Calculated properties

DFT-PBE predicts that RhLi₈O₆ in P6₃cm has a volume of 9.8 Å³/atom. DFT-PBE predicts that TiWO₄ in I4̄m2 has a volume of 11.3 Å³/atom. GFN1-xTB (tight binding) gives ordered AlAs₀.₅P₀.₅ in P3m1 a volume of 21.4 Å³/atom. SevenNet-l3i5+D3(BJ) (machine-learned potential) predicts that ordered In₀.₅Ga₀.₅N in P4̄m2 has a volume of 13.5 Å³/atom. DFT-PBEsol predicts that perovskite-type NbRbO₃ in Amm2 (-3% biaxial strain in the (001) plane) has a volume of 12.9 Å³/atom. In experiments on unstrained NbRbO3 (Amm2), the volume is 13.63 Å³/atom (300 K, diffraction). PET-OMat-S (machine-learned potential) gives Mo₃VN₂ in C2/m a volume of 11.9 Å³/atom. DFT-PBE gives cubic CaVO3 in Pm-3m a volume of 10.9 Å³/atom. DFT-PBE gives ordered Sn₀.₂₅Si₀.₇₅O₂ in Cmmm (+2% biaxial strain in the (001) plane) a volume of 9.4 Å³/atom. GFN1-xTB (tight binding) gives c-TiS₂ (at 8 GPa) a volume of 15.9 Å³/atom. In the lab, TiS2 (C2/m) at ambient pressure shows a volume of 39.12 Å³/atom (diffraction). PET-MAD-S 1.6+D3(BJ) (machine-learned potential) predicts that thiospinel Co₂ZnS₄ (+1% uniaxial strain along [001]) has a volume of 15.5 Å³/atom. PBE+D3(BJ) gives ZnSnO₂ in Pm a volume of 18.2 Å³/atom. DFT-PBE predicts that ordered In₀.₅Al₀.₅As₀.₅P₀.₅ in Pmm2 has a volume of 24.8 Å³/atom. PET-OMAD-S (machine-learned potential) gives SnCu in Pm3̄m a volume of 17.9 Å³/atom. Measurements on SnCu (P63/mmc) find a volume of 19.33 Å³/atom (diffraction). PW91 predicts that Zr₂CTl MAX phase has a volume of 18.8 Å³/atom. DFT-PBE predicts that ordered Zn₀.₅Hg₀.₅S in P4/mmm has a volume of 19.3 Å³/atom. PBE+U gives Al₄Zn₄Fe₄Gd in I4/mmm a volume of 14.8 Å³/atom.